When Fe2Co3PtNi2 (Pmmm) is calculated with r2SCAN, the net magnetic moment μ is 1.63 Bohr magnetons per atom. When cubic O3 V1 Y1 (Pm-3m, cubic) is calculated with r2SCAN (remark: not the ground state), the net magnetic moment μ is 0.40 Bohr magnetons per atom. We ran PBEsol on tetragonal Ag4 Gd1 La1 Sn4 (P4mm, tetragonal) and found that its net magnetic moment μ is 0.69 Bohr magnetons per atom. We ran PBE on monoclinic Fe2 Ni8 Pd1 Pt1 (P2/m, monoclinic) ((001) biaxial strain, ε = +1%) and found that its net magnetic moment μ is 0.96 Bohr magnetons per atom. When Cd2Cr2O5 (Ima2) is calculated with r2SCAN, the net magnetic moment μ is 0.67 Bohr magnetons per atom. We ran PBE on trigonal Hf2 Se8 Sn1 V1 (P-3m1, trigonal) and found that its net magnetic moment μ is 0.09 Bohr magnetons per atom. When cubic Ge3 V1 (Pm-3n, cubic) (uniaxial strain ε = +2.4% along [111]) is calculated with LDA, the net magnetic moment μ is 0.33 Bohr magnetons per atom. We ran PBEsol on monoclinic O4 Ti1 V1 (P2_1/c, monoclinic) and found that its net magnetic moment μ is 0.17 Bohr magnetons per atom. We ran LDA on tetragonal Cd1 Mn1 O2 (P4/mmm, tetragonal) (remark: not the ground state) and found that its net magnetic moment μ is 1.24 Bohr magnetons per atom. When NaYMn6O8 (R3) is calculated with r2SCAN, the net magnetic moment μ is 0.00 Bohr magnetons per atom. When monoclinic Cr2 Cs6 O5 (Cm, monoclinic) is calculated with WC, the net magnetic moment μ is 0.32 Bohr magnetons per atom. We ran PBE+U on Li2Cr3BiO8 (R-3m) and found that its net magnetic moment μ is 0.00 Bohr magnetons per atom. When orthorhombic Fe1 Mn5 Sn2 (Amm2, orthorhombic) ((010) biaxial strain, ε = +1.2%) is calculated with rev-vdW-DF2, the net magnetic moment μ is 1.31 Bohr magnetons per atom. We ran r2SCAN on monoclinic Co1 O6 Ti1 Y2 (P2_1/c, monoclinic) and found that its net magnetic moment μ is 0.00 Bohr magnetons per atom. When rhombohedral Fe1 O3 Ti1 (R3c, rhombohedral) ((0001) biaxial strain, ε = +2.25%) is calculated with LDA, the net magnetic moment μ is 0.80 Bohr magnetons per atom. We ran PBE on tetragonal Co1 Fe2 Si1 (P4/mmm, tetragonal) and found that its net magnetic moment μ is 1.26 Bohr magnetons per atom. In the lab, Co1 Fe2 Si1 (inverse Heusler Xa (Hg2CuTi type), F-43m) shows a saturation moment per atom of 1.248 μB.